Computed values

TiTa5Re10N24 (No. 5) was studied in r²SCAN, where its computed band gap equals 0.00 eV.

Hf5Mo3O19 (No. 2) was studied in HSE, where its computed band gap equals 3.16 eV.

Within HSE, Ca6MnN5 (P63/mcm) is found to have a computed band gap of 2.36 eV.

Within r²SCAN, V3Ni4Pt2 (No. 71) is found to have a computed band gap of 0.00 eV.

Within r²SCAN, aluminum tantalate (No. 109) is found to have a computed band gap of 3.19 eV.

Within HSE, TmVO4 (I41/a) (remark: 4f levels left out) is found to have a computed band gap of 4.22 eV. Measurements on TmVO4 (I41/amd) find a band gap of 3.7 eV (optical measurement).

Within HSE, Lu2Ti2O5Se2 (No. 139) is found to have a computed band gap of 1.22 eV.

Within HSE, Sr3Ti2Ta2O12 (No. 224) is found to have a computed band gap of 3.53 eV.

Within HSE, HfTi2O6 (No. 141) is found to have a computed band gap of 3.65 eV.

ZnI2 (P-3m1) was studied in HSE, where its computed band gap equals 2.87 eV. As measured, ZnI2 (I41/acd) has a band gap of 4.75 eV.

Within r²SCAN, AlTh2GeTe2 (No. 71) is found to have a computed band gap of 0.00 eV.

Within HSE, Hf7ZrO16 (No. 1) is found to have a computed band gap of 5.91 eV.

Within HSE, CsBa7Bi3Se3 (No. 146) is found to have a computed band gap of 1.52 eV.

Within HSE, Zn3BeO4 (No. 8) is found to have a computed band gap of 3.23 eV.

Within HSE, pre-perovskite lead titanate (No. 87) is found to have a computed band gap of 3.51 eV.

Within HSE, Ca2InNb3O10 (No. 11) is found to have a computed band gap of 1.51 eV.